First-principles data

trigonal TiSn2S2Se4 [P3m1, #156], -1% [11-20] uniaxial strain | PBE+D3(BJ) | calculated electronic band gap: 0.00 eV
tetragonal intermetallic TiTaCo6 [P4/mmm, #123] | EAM (force field) | Voigt–Reuss–Hill shear modulus: 67.95 GPa | E_VRH: 181.6 GPa | c11: 236.8 GPa | c12: 167.1 GPa | c13: 156.9 GPa | c33: 230.7 GPa
cubic intermetallic RePtNiGa [F-43m, #216] | DFT (PBE) (remark: not the ground state) | magnetization M: 0.25 μ_B/atom
trigonal ordered CdCl1.5Br0.5 [P3m1, #156] | DFT-LDA | c13: 18.60 GPa | c33: 33.04 GPa | c44: 9.83 GPa
trigonal ordered Cd0.5Zn0.5S [P3m1, #156], +3% [11-20] uniaxial strain | DFT (PBE) | calculated electronic band gap: 1.23 eV
orthorhombic ordered In0.75Ga0.25P [Pmm2, #25], (001) plane strained biaxially by +3%, remaining dimensions unchanged | DFT (PBEsol) | calculated minimum direct band gap: 0.379 eV; vs measured: In0.75Ga0.25P (P63mc): band gap 1.6 eV (nanostructure, 10 K, photoluminescence assigned to band-to-band emission)
Sc2GaN3 [Immm], +2.4% uniaxial strain along [100] | DFT (PBEsol) | cell length a: 3.186 angstrom | lattice parameter b: 4.427 angstrom | lattice constant c: 9.211 angstrom | crystallographic density Dx: 5.155 g/cc | mean nearest-neighbour (NN) spacing: 2.198 angstrom | shortest Ga–neighbor distance in the first coordination shell: 2.189 angstrom
cubic ZnS, +2.4% (001) biaxial strain | DFT-LDA | electron band mass: 0.16 mₑ; vs measured: unstrained ZnS (zincblende, F-43m): electron mass 0.3 m_e (298 K)
hexagonal intermetallic KAu5 [P6/mmm, #191] | SCAN | atomic volume: 21.2 Å³ per atom; vs measured: volume 20.75 Å³/atom (diffraction)
orthorhombic cobalt nickel silicide CoNiSi2 [Pmc2_1, #26], under 12 GPa pressure | DFT (PBEsol) | electronic density of states near the Fermi level (within about 0.2 eV): 0.322 states/eV per atom
Ni3GeO4 [Cm] | rev-vdW-DF2 | atomic volume: 9.8 Å³ per atom
tetragonal intermetallic ScTaPd6 [P4/mmm, #123] | DFT (PBE) (remark: doubtful: it includes the strain energy of another functional's geometry) | E_form: -0.66 eV per atom